Computed values

W2TiGeSi5 [I4mm] by PET-MAD-S 1.6 (machine-learned potential) => isotropic shear modulus μ (Hill approximation) 141.4 GPa, VRH Young's modulus 331.9 GPa, elastic constant C$_{11}$ 294.0 GPa, elastic constant C$_{12}$ 127.8 GPa, elastic constant C$_{13}$ 77.11 GPa, elastic constant C$_{33}$ 372.9 GPa
WMoS$_4$ (tungsten molybdenum sulfide), freestanding sheet, on the lattice of WMoSe4 by PBE0@PBE => calculated band gap 2.0 eV
Pb$_2$TeSeO$_6$ [Pm, no. 6], -2% uniaxial strain along [010] by SevenNet-l3i5 (machine-learned potential) => mean atomic volume 17 Å³/atom
TiVO$_4$ (titanium vanadium oxide) [P-42$_1$m, no. 113], +1.5% biaxial strain in the (001) plane, other dimensions held by PBE => magnetic moment 0.2 Bohr magnetons per atom
magnesium germanium nitride [R3m, no. 160], -0.8% biaxial strain in the (0001) plane by r2SCAN => mean atomic volume 12 Å³/atom
TiWCN [R3m, no. 160] by r2SCAN+rVV10 (remark: doubtful: it includes the strain energy of another functional's geometry) => E$_{form}$ -0.8 eV/atom
Li4AsH [I41/a], -0.75% uniaxial strain along [001] by PBEsol => directionally averaged hole effective mass (harmonic mean) 0.945 m0, energy relative to the unstrained structure 0.155 meV per atom, σ$_{uniaxial}$ (tensile > 0) -0.453 GPa
LiSbTe$_2$ [P-3m1, no. 164], -3% uniaxial strain along [0001], other dimensions held by PBEsol => calculated band gap 0.5 eV
intermetallic Eu$_4$YGa$_{15}$ [R-3m, no. 166] by PBE+U => mean atomic volume 21 Å³/atom
intermetallic Mo$_3$Fe$_3$Sn$_2$ [R-3m, no. 166] by PBE => density of states within about 0.2 eV of the Fermi energy 0.700 states/eV per atom, spin polarization near E$_F$ 9.40 %, largest local spin magnetic moment μ$_{spin}$ 2.386 μB
HgTe [P3221], +2.25% biaxial strain in the (0001) plane by PBE+D3 => mean atomic volume 31 Å³/atom; vs experimental value: unstrained HgTe (F-43m): volume = 33.70 Å³/atom (diffraction)
NbW$_3$S$_7$Se [P3m1, no. 156] by GFN1-xTB (tight binding) (remark: without LO-TO splitting) => ω$_{max}$(Γ) 443 1/cm